| Crystal | Symmetry | Case | Method | Result | measured |
|---|---|---|---|---|---|
| Zn5S3SeTe | R3m | - | GGA-PBEsol | arithmetic mean of the Voigt and Reuss shear moduli 30.14 GPa; aggregate Young's modulus Y (VRH) 78.71 GPa; stiffness matrix element C11 110.5 GPa; stiffness matrix element C12 49.22 GPa; stiffness matrix element C13 39.80 GPa | - |
| HgPt3O6 | Cmmm | - | GGA-PBEsol | arithmetic mean of the Voigt and Reuss shear moduli 70.13 GPa; aggregate Young's modulus Y (VRH) 189.9 GPa; isotropic Poisson ratio (VRH) 0.354; longitudinal wave velocity of the polycrystalline aggregate 4.999 km s⁻¹; polycrystalline transverse sound velocity 2.379 km s⁻¹ | - |
| Hf4RhAg | P4/mmm | - | PET-MAD-S 1.6 (machine-learned potential) | arithmetic mean of the Voigt and Reuss shear moduli 49.95 GPa; aggregate Young's modulus Y (VRH) 131.6 GPa; stiffness matrix element C11 170.4 GPa; stiffness matrix element C12 84.69 GPa; stiffness matrix element C13 104.2 GPa; stiffness matrix element C33 155.8 GPa | - |
| HfAg | P21/m | - | MACE-MPA-0 (machine-learned potential) | arithmetic mean of the Voigt and Reuss shear moduli 20.55 GPa; aggregate Young's modulus Y (VRH) 57.34 GPa; isotropic Poisson ratio (VRH) 0.395; longitudinal wave velocity of the polycrystalline aggregate 3.161 km s⁻¹; polycrystalline transverse sound velocity 1.317 km s⁻¹; elastic Debye temperature θ_D 163.2 K | - |
| ZnCa3O4 | I4/mmm | - | rigid-ion Morse (force field) | arithmetic mean of the Voigt and Reuss shear moduli 71.74 GPa; aggregate Young's modulus Y (VRH) 181.1 GPa; stiffness matrix element C11 260.5 GPa; stiffness matrix element C12 48.70 GPa; stiffness matrix element C13 59.22 GPa; stiffness matrix element C33 290.8 GPa | - |
| CaH2CdO2Cl2 | P3m1 | - | DFT-LDA | arithmetic mean of the Voigt and Reuss shear moduli 20.89 GPa; aggregate Young's modulus Y (VRH) 55.88 GPa; stiffness matrix element C11 99.84 GPa; stiffness matrix element C12 50.58 GPa; stiffness matrix element C13 40.20 GPa | - |
| SrInGeH | P3m1 | - | MACE-MPA-0 (machine-learned potential) | arithmetic mean of the Voigt and Reuss shear moduli 24.97 GPa; aggregate Young's modulus Y (VRH) 62.55 GPa; stiffness matrix element C11 83.17 GPa; stiffness matrix element C12 29.65 GPa; stiffness matrix element C13 24.20 GPa; stiffness matrix element C33 61.73 GPa | - |
| Zr2Nb2VN5 | P3m1 | - | PET-OMAD-S (machine-learned potential) | arithmetic mean of the Voigt and Reuss shear moduli 163.9 GPa; aggregate Young's modulus Y (VRH) 409.6 GPa; stiffness matrix element C11 478.6 GPa; stiffness matrix element C12 147.3 GPa; stiffness matrix element C13 145.2 GPa; stiffness matrix element C33 639.7 GPa | - |
| MgCd3S2Te2 | Fmm2 | - | MACE-MPA-0+D3(BJ) (machine-learned potential) | arithmetic mean of the Voigt and Reuss shear moduli 13.07 GPa; aggregate Young's modulus Y (VRH) 35.94 GPa; maximum phonon frequency at Γ (simulation cell) 317.3 cm⁻¹; isotropic Poisson ratio (VRH) 0.375; longitudinal wave velocity of the polycrystalline aggregate 3.675 km s⁻¹; polycrystalline transverse sound velocity 1.644 km s⁻¹ | - |
| alpha-quartz SiO2 | P3_221 | at a pressure of 1.5 GPa | GGA-PBEsol | arithmetic mean of the Voigt and Reuss shear moduli 39.41 GPa; aggregate Young's modulus Y (VRH) 88.87 GPa; stiffness matrix element C11 79.41 GPa; stiffness matrix element C12 15.42 GPa; stiffness matrix element C13 16.06 GPa | SiO2 (P3121) at ambient pressure: C12 = 7 GPa (experiment quoted from Kushibiki et al.); SiO2 (P3221) at ambient pressure: shear modulus = 44.1 GPa (single crystal, Hill average of measured single-crystal constants), C13 = 11.94 GPa (296 K, ultrasonic pulse-echo); SiO2 (quartz, P3121) at ambient pressure: Young's modulus = 75.8 GPa (single crystal, whisker, 2-10 micron), C11 = 86 GPa (single crystal) |
| MgSrSi | Pnma | - | PET-OMAD-S (machine-learned potential) | arithmetic mean of the Voigt and Reuss shear moduli 33.11 GPa; aggregate Young's modulus Y (VRH) 79.07 GPa; isotropic Poisson ratio (VRH) 0.194; longitudinal wave velocity of the polycrystalline aggregate 5.267 km s⁻¹; polycrystalline transverse sound velocity 3.246 km s⁻¹; elastic Debye temperature θ_D 366.3 K | - |
| HfZnN2 | I-42d | - | PET-MAD-S 1.6 (machine-learned potential) | arithmetic mean of the Voigt and Reuss shear moduli 54.15 GPa; aggregate Young's modulus Y (VRH) 144.8 GPa; stiffness matrix element C11 179.1 GPa; stiffness matrix element C12 128.2 GPa; stiffness matrix element C13 127.8 GPa; stiffness matrix element C33 215.9 GPa | - |
| Zn2MgK2Se4 | C2/m | - | GGA-PBEsol | arithmetic mean of the Voigt and Reuss shear moduli 17.27 GPa; aggregate Young's modulus Y (VRH) 43.66 GPa; maximum phonon frequency at Γ (simulation cell) 277.4 cm⁻¹; isotropic Poisson ratio (VRH) 0.264; longitudinal wave velocity of the polycrystalline aggregate 3.609 km s⁻¹; polycrystalline transverse sound velocity 2.042 km s⁻¹ | - |
| Zn4BeSeTe4 | Imm2 | - | GGA-PBEsol | arithmetic mean of the Voigt and Reuss shear moduli 27.18 GPa; aggregate Young's modulus Y (VRH) 69.79 GPa; isotropic Poisson ratio (VRH) 0.284; longitudinal wave velocity of the polycrystalline aggregate 4.009 km s⁻¹; polycrystalline transverse sound velocity 2.203 km s⁻¹ | - |
| CaBi2O6 | P-31m | - | GGA-PBEsol | arithmetic mean of the Voigt and Reuss shear moduli 40.48 GPa; aggregate Young's modulus Y (VRH) 105.0 GPa; stiffness matrix element C11 188.7 GPa; stiffness matrix element C12 98.56 GPa; stiffness matrix element C13 51.85 GPa | - |
| BiCsS2 | R3m | - | PET-OMat-S+D3(BJ) (machine-learned potential) | arithmetic mean of the Voigt and Reuss shear moduli 19.74 GPa; aggregate Young's modulus Y (VRH) 50.75 GPa; stiffness matrix element C11 62.26 GPa; stiffness matrix element C12 25.85 GPa; stiffness matrix element C13 26.14 GPa; stiffness matrix element C33 75.16 GPa | - |
| Ta2Zn3O8 | Cmce | - | PET-OMAD-S (machine-learned potential) | arithmetic mean of the Voigt and Reuss shear moduli 51.91 GPa; aggregate Young's modulus Y (VRH) 135.4 GPa; maximum phonon frequency at Γ (simulation cell) 855.8 cm⁻¹; isotropic Poisson ratio (VRH) 0.304; longitudinal wave velocity of the polycrystalline aggregate 5.047 km s⁻¹; polycrystalline transverse sound velocity 2.677 km s⁻¹ | - |
| Be2Cd3Se2Te3 | R3m | - | PET-OMAD-S (machine-learned potential) | arithmetic mean of the Voigt and Reuss shear moduli 16.82 GPa; aggregate Young's modulus Y (VRH) 45.23 GPa; stiffness matrix element C11 65.78 GPa; stiffness matrix element C12 34.85 GPa; stiffness matrix element C13 34.96 GPa; stiffness matrix element C33 104.8 GPa | - |
| Al2PtRu | Pmmm | - | MACE-MPA-0 (machine-learned potential) | arithmetic mean of the Voigt and Reuss shear moduli 90.44 GPa; aggregate Young's modulus Y (VRH) 238.5 GPa; isotropic Poisson ratio (VRH) 0.318; longitudinal wave velocity of the polycrystalline aggregate 5.704 km s⁻¹; polycrystalline transverse sound velocity 2.944 km s⁻¹; elastic Debye temperature θ_D 407.9 K | - |
| Pt2Ru | P-3m1 | - | PET-OMAD-S (machine-learned potential) | arithmetic mean of the Voigt and Reuss shear moduli 111.3 GPa; aggregate Young's modulus Y (VRH) 295.1 GPa; stiffness matrix element C11 443.8 GPa; stiffness matrix element C12 227.8 GPa; stiffness matrix element C13 179.0 GPa; stiffness matrix element C33 488.4 GPa | - |
| Ni2SnSb | P-6m2 | - | MACE-MPA-0 (machine-learned potential) | arithmetic mean of the Voigt and Reuss shear moduli 50.88 GPa; aggregate Young's modulus Y (VRH) 131.4 GPa; stiffness matrix element C11 163.3 GPa; stiffness matrix element C12 91.92 GPa; stiffness matrix element C13 66.90 GPa; stiffness matrix element C33 169.3 GPa | - |
| In3BAs3Sb | Pm | - | GGA-PBEsol | arithmetic mean of the Voigt and Reuss shear moduli 19.89 GPa; aggregate Young's modulus Y (VRH) 53.47 GPa; isotropic Poisson ratio (VRH) 0.344; Vickers hardness (empirical model) 3.003 GPa; longitudinal wave velocity of the polycrystalline aggregate 3.833 km s⁻¹; polycrystalline transverse sound velocity 1.867 km s⁻¹ | - |
| Y4InZn | P4/mmm | - | SevenNet-0 (machine-learned potential) | arithmetic mean of the Voigt and Reuss shear moduli 11.00 GPa; aggregate Young's modulus Y (VRH) 30.93 GPa; stiffness matrix element C11 67.94 GPa; stiffness matrix element C12 52.14 GPa; stiffness matrix element C13 48.80 GPa; stiffness matrix element C33 61.70 GPa | - |
| Al6As5Sb | P-4m2 | - | GGA-PBEsol | arithmetic mean of the Voigt and Reuss shear moduli 37.16 GPa; aggregate Young's modulus Y (VRH) 94.41 GPa; stiffness matrix element C11 125.8 GPa; stiffness matrix element C12 28.54 GPa; stiffness matrix element C13 51.64 GPa | - |